Simulation summary

CuGaW₂O₈ (C2/c, #15), biaxially strained by -1% in the (100) plane | PET-MAD-S 1.6 (machine-learned potential) | V/N: 10.6 Å^3/atom
wurtzite InN (P63mc) | DFT-PBE | V/N: 16.3 Å^3/atom; vs experimental value: volume = 15.39 Å³/atom (diffraction)
PbCd3Se4 (Cm), -1.2% biaxial strain in the (100) plane | DFT (LDA) | V/N: 27.0 Å^3/atom
CsSn₂Br₅ (I4/mcm, #140) | PET-OMAD-S (machine-learned potential) | V/N: 32.9 Å^3/atom; vs experimental value: volume = 34.36 Å³/atom (diffraction)
cubic SrZrO3 (Pm-3m) | PET-MAD-S 1.6+D3(BJ) (machine-learned potential) | V/N: 14.1 Å^3/atom; vs experimental value: SrZrO3 (Pnma): volume = 13.79 Å³/atom (diffraction)
TaWC₂ (P3m1, #156), under uniaxial strain of -2.4% in the [11̄00] direction | DFT-PBE | V/N: 13.4 Å^3/atom
Ni₃Ag₂Cu₃In₄ (P3m1, #156) | MACE-MPA-0 (machine-learned potential) | V/N: 15.9 Å^3/atom
TiCuAs (P6₃/mmc, #194) | DFT-PBE | V/N: 15.2 Å^3/atom